When Ga2AlN2As (#44) is calculated with DFT (PBEsol), the DOS within ~0.2 eV of EF is 0.068 states/eV per atom, the Hill shear modulus is 69.71 GPa, the VRH Young's modulus is 177.2 GPa, the Poisson's ratio (Hill) is 0.271, the Vickers hardness (empirical model) is 10.53 GPa and the longitudinal wave speed cL in a polycrystal is 6.508 km s⁻¹. When BiSbF6 (#38) is calculated with DFT (r2SCAN), the formation energy is -2.48 eV/atom. We ran hybrid DFT (HSE06) on Lu2AsTe (R-3m) and found that its lowest zone-center optical phonon frequency (negative if imaginary) is 97.51 cm^-1. We ran PBE0 on rutile GeO2 ((110)-plane biaxial strain: -1%) and found that its theoretical energy gap is 4.70 eV. When unstrained GeO2 (rutile, P42/mnm) is measured, the band gap is 4.6 eV (single crystal, spectroscopic ellipsometry). We ran DFT (PBEsol) on TaWMo2P4 (Amm2) and found that its lowest zone-center optical phonon frequency (negative if imaginary) is 103.6 cm^-1, its λep is 0.258 and its conduction-electron mean free path at room temperature is 8.840 nm. When Na3PO4 (#121) is calculated with SevenNet-0 (machine-learned potential), the lowest zone-center optical phonon frequency (negative if imaginary) is 130.7 cm^-1. When BaSi6N8O (#44) ((001)-plane biaxial strain: -1.2%) is calculated with DFT (PBEsol), the strain energy per atom is 4.514 meV atom⁻¹ and the mean in-plane stress (negative in compression) is -5.101 GPa. When SnGeSi6 (#25) (at 1 gigapascals) is calculated with ωB97X, the theoretical lowest direct bandgap is 5.214 eV.